Ga3Cl7 (Pna21): calculated and measured properties

### Volume
| source | value | notes |
|---|---|---|
| r2SCAN+rVV10 | 26.38 Å³/atom | calculated |
| experiment | 27.80 Å³/atom | diffraction |

### Density
| source | value | notes |
|---|---|---|
| r2SCAN+rVV10 | 2.88 g/cm³ | calculated |
| experiment | 2.74 g/cm³ | - |